At the DFT (LDA) level, tetragonal KLaSn$_{2}$O$_{6}$ (P4/mmm, #123) (+1.5% isotropic strain within the (110) plane) shows a length of lattice vector a of 4.016 Å, a cell parameter along the c axis of 8.226 Å, a volumetric mass density of 6.404 g/cc, an average distance from each atom to its closest neighbor of 2.177 Å, a shortest K–neighbor distance in the first coordination shell of 2.802 Å and a longest K–X distance (X = first-shell neighbor) of 3.082 Å. At the rev-vdW-DF2 level, orthorhombic Pb$_{2}$SbNbO$_{6}$ (Pmm2, #25) shows a length of lattice vector a of 3.967 Å, a b of 8.024 Å, a cell parameter along the c axis of 5.113 Å, a volumetric mass density of 7.398 g/cc and an average distance from each atom to its closest neighbor of 2.063 Å. At the DFT-r2SCAN level, orthorhombic Ti$_{3}$W$_{3}$Ir$_{2}$ (Pmm2, #25) shows a length of lattice vector a of 4.936 Å, a b of 5.041 Å, a cell parameter along the c axis of 4.975 Å, a volumetric mass density of 14.48 g/cc, an average distance from each atom to its closest neighbor of 2.549 Å and a shortest Ti–neighbor distance in the first coordination shell of 2.452 Å. According to DFT-PBEsol, tetragonal MnFeCo$_{6}$ (P4/mmm, #123) (+0.8% isotropic strain within the (110) plane) (remark: doubtful) has a length of lattice vector a of 3.468 Å, a cell parameter along the c axis of 7.003 Å, a volumetric mass density of 9.158 g/cc, an average distance from each atom to its closest neighbor of 2.437 Å, a shortest Co–neighbor distance in the first coordination shell of 2.437 Å and a longest Co–X distance (X = first-shell neighbor) of 2.483 Å. At the DFT-r2SCAN level, rhombohedral CoPt$_{2}$NiSi$_{2}$ (R3m, #160) (12 GPa) shows a length of lattice vector a of 4.021 Å, a cell parameter along the c axis of 17.33 Å, a volumetric mass density of 11.58 g/cc, an average distance from each atom to its closest neighbor of 2.278 Å, a shortest Si–neighbor distance in the first coordination shell of 2.194 Å and a longest Si–X distance (X = first-shell neighbor) of 2.795 Å. According to DFT-PBEsol, rhombohedral Y$_{2}$Sc$_{2}$InN$_{5}$ (R3m, #160) has a length of lattice vector a of 3.314 Å, a cell parameter along the c axis of 40.02 Å, a volumetric mass density of 5.921 g/cc, an average distance from each atom to its closest neighbor of 2.314 Å, a shortest N–neighbor distance in the first coordination shell of 2.253 Å and a longest N–X distance (X = first-shell neighbor) of 2.399 Å. According to DFT-PBEsol, Ru3Pt (Imm2) has a length of lattice vector a of 2.712 Å, a b of 8.624 Å, a cell parameter along the c axis of 4.694 Å, a volumetric mass density of 15.07 g/cc and an average distance from each atom to its closest neighbor of 2.641 Å. At the DFT-PBE level, a nanosheet of Sn$_{2}$VSe$_{6}$ shows a length of lattice vector a of 3.665 Å, a b of 20.03 Å, an average distance from each atom to its closest neighbor of 2.605 Å, an out-of-plane distance between the outermost atoms of 3.293 Å, a shortest Se–neighbor distance in the first coordination shell of 2.508 Å and a longest Se–X distance (X = first-shell neighbor) of 2.780 Å. According to DFT-PBE, ScInN2 (C2/m) has a length of lattice vector a of 16.91 Å, a b of 3.265 Å, a cell parameter along the c axis of 5.656 Å, a volumetric mass density of 6.327 g/cc, an average distance from each atom to its closest neighbor of 2.285 Å and a conventional-cell β of 108.8 deg. According to DFT-r2SCAN, monoclinic ordered PbSe$_{0.5}$Te$_{0.5}$ (Pm, #6) (+3% isotropic strain within the (010) plane) has a length of lattice vector a of 8.022 Å, a b of 4.408 Å, a cell parameter along the c axis of 11.41 Å, a volumetric mass density of 7.668 g/cc, an average distance from each atom to its closest neighbor of 3.042 Å and a shortest Se–neighbor distance in the first coordination shell of 2.934 Å. According to PBE+U, Mg4Co6O13 (Fmm2) has a length of lattice vector a of 12.06 Å, a b of 12.06 Å and a cell parameter along the c axis of 8.540 Å. At the DFT-r2SCAN level, monoclinic PtPdTe$_{4}$ (P2$_{1}$/c, #14) ([001] axis strained uniaxially by +2.4%) shows a length of lattice vector a of 6.612 Å, a b of 6.611 Å, a cell parameter along the c axis of 6.802 Å, a volumetric mass density of 9.069 g/cc, an average distance from each atom to its closest neighbor of 2.728 Å and a shortest Te–neighbor distance in the first coordination shell of 2.722 Å. According to DFT-PBEsol, a nanosheet of ordered W$_{0.5}$Mo$_{0.5}$Se$_{2}$ (uniaxial strain ε$_{xx}$ = +2.25%, x ∥ shortest lattice vector) has a length of lattice vector a of 3.342 Å, a b of 5.639 Å, an average distance from each atom to its closest neighbor of 2.513 Å, an out-of-plane distance between the outermost atoms of 3.313 Å, a shortest W–neighbor distance in the first coordination shell of 2.511 Å and a longest W–X distance (X = first-shell neighbor) of 2.532 Å. According to DFT-PBE, monoclinic ZnGa$_{2}$Te$_{4}$ (C2, #5) has a length of lattice vector a of 8.568 Å, a b of 11.99 Å, a cell parameter along the c axis of 6.062 Å, a volumetric mass density of 5.388 g/cc and an average distance from each atom to its closest neighbor of 2.673 Å. When ZnGa2Te4 (defect chalcopyrite (uncertain)) is measured, the density is 5.67 g/cm³. According to DFT-PBE, tetragonal YNi$_{2}$B$_{2}$C (I4/mmm, #139) (-1% isotropic strain within the (001) plane) has a length of lattice vector a of 3.509 Å, a cell parameter along the c axis of 10.52 Å, a volumetric mass density of 6.153 g/cc, an average distance from each atom to its closest neighbor of 1.857 Å, a shortest Y–neighbor distance in the first coordination shell of 2.481 Å and a longest Y–X distance (X = first-shell neighbor) of 2.481 Å. In experiments on unstrained YNi2B2C (I4/mmm), a = 3.533 Å (diffraction). According to DFT-PBEsol, monoclinic La$_{4}$YLuO$_{9}$ (Cm, #8) (-0.5% isotropic strain within the (100) plane) has a length of lattice vector a of 13.55 Å, a b of 3.826 Å, a cell parameter along the c axis of 8.845 Å, a volumetric mass density of 7.159 g/cc, an average distance from each atom to its closest neighbor of 2.298 Å and a shortest Y–neighbor distance in the first coordination shell of 2.204 Å. According to DFT-PBE, trigonal LiNiO$_{6}$Cl (P312, #149) (+2% isotropic strain within the (11$\bar{2}$0) plane) has a length of lattice vector a of 4.745 Å, a cell parameter along the c axis of 4.819 Å, a volumetric mass density of 3.533 g/cc, an average distance from each atom to its closest neighbor of 1.768 Å, a shortest Li–neighbor distance in the first coordination shell of 2.197 Å and a longest Li–X distance (X = first-shell neighbor) of 2.328 Å. According to DFT (LDA), rhombohedral Fe$_{3}$Co (R$\bar{3}$m, #166) has a length of lattice vector a of 7.791 Å, a cell parameter along the c axis of 2.395 Å, a volumetric mass density of 8.961 g/cc and an average distance from each atom to its closest neighbor of 2.387 Å. At the DFT-PBEsol level, rhombohedral PbCdSnTe$_{4}$ (R3m, #160) shows a length of lattice vector a of 4.365 Å, a cell parameter along the c axis of 38.52 Å, a volumetric mass density of 7.436 g/cc and an average distance from each atom to its closest neighbor of 3.026 Å. According to DFT-PBE, tetragonal Hf$_{2}$SiN$_{4}$ (I$\bar{4}$2d, #122) (+2.4% isotropic strain within the (001) plane) has a length of lattice vector a of 7.433 Å, a cell parameter along the c axis of 6.505 Å, a volumetric mass density of 8.151 g/cc, an average distance from each atom to its closest neighbor of 1.854 Å, a shortest Si–neighbor distance in the first coordination shell of 1.765 Å and a longest Si–X distance (X = first-shell neighbor) of 1.765 Å. According to DFT-PBE, hexagonal Li$_{2}$Ni$_{12}$As$_{7}$ (P$\bar{6}$, #174) has a length of lattice vector a of 9.352 Å and a cell parameter along the c axis of 3.686 Å. At the DFT-PBE level, Ti3V3Sn5 (P63/mmc) shows a length of lattice vector a of 9.160 Å and a cell parameter along the c axis of 5.685 Å. According to DFT-PBEsol, tetragonal SrRu$_{2}$GeO$_{6}$ (P4/mmm, #123) (2 GPa) has a length of lattice vector a of 3.871 Å, a cell parameter along the c axis of 7.736 Å, a volumetric mass density of 6.566 g/cc, an average distance from each atom to its closest neighbor of 2.087 Å and a ⟨d$_{NN}$⟩ (Ru site, 6-fold coordination) of 1.935 Å. According to DFT-PBEsol, 2H-CuGaO$_{2}$ (+1% isotropic strain within the (0001) plane) has a length of lattice vector a of 3.000 Å, a cell parameter along the c axis of 11.36 Å, a volumetric mass density of 6.200 g/cc, an average distance from each atom to its closest neighbor of 1.879 Å, a shortest O–neighbor distance in the first coordination shell of 1.839 Å and a longest O–X distance (X = first-shell neighbor) of 2.000 Å. As measured, unstrained CuGaO2 (R-3m) has a density of 6.034 g/cm³ (X-ray).